Computed values

NaTaF₆ [Fm-3m], biaxial ε_∥ = +3%, (111) plane by PET-OMat-S+D3(BJ) (machine-learned potential) -> average volume per atom 19 Å³ per atom
LaPd₂Al₂ [P4/nmm] by DFT-PBEsol -> average volume per atom 19 Å³ per atom
Ti3Si5C8 [P3m1], -1% biaxial strain in the (11-20) plane by DFT-PBEsol -> average volume per atom 11 Å³ per atom
Na₂HCl [P4/mmm] by DFT (LDA) -> average volume per atom 18 Å³ per atom
NiPbH₆ [R-3m], biaxial ε_∥ = +1.2%, (10-10) plane by DFT (r2SCAN) -> average volume per atom 9 Å³ per atom
ZnBr3 [C2] by vdW-DF2 (remark: doubtful: it relaxed to a cell whose proportions differ from the given one's by over 8%) -> average volume per atom 34 Å³ per atom
RbKNaSb [P-3m1] by DFT (LDA) -> average volume per atom 36 Å³ per atom
C15b Laves phase MgCu₄Sn, -1.5% axial strain in the [001] direction by DFT (r2SCAN) -> average volume per atom 14 Å³ per atom
Nb₁₅In [Pm-3m] by PET-OMat-S (machine-learned potential) -> average volume per atom 19 Å³ per atom
orthorhombic Bi2Se3 [Pnma], -1.5% biaxial strain in the (001) plane by GFN1-xTB (tight binding) (remark: doubtful: it relaxed to a cell whose proportions differ from the given one's by over 8%) -> average volume per atom 25 Å³ per atom [experiment: unstrained Bi2Se3 (Pnma): volume 28.11 Å³/atom (diffraction)]
WZrSiGe3 [C2] by DFT-PBEsol -> average volume per atom 16 Å³ per atom
Cu2InGaS4 [I-42m] by PET-OMAD-S (machine-learned potential) -> average volume per atom 19 Å³ per atom
Ta₆VFe [Pmmm] by PET-OMat-S (machine-learned potential) -> average volume per atom 17 Å³ per atom
ScAg5 [C2/m] by hybrid DFT (HSE06) -> average volume per atom 18 Å³ per atom
MoAg [Pmma] by DFT (LDA) -> average volume per atom 15 Å³ per atom
Cs4Na2SbP [P-6m2] by hybrid DFT (HSE06) -> average volume per atom 43 Å³ per atom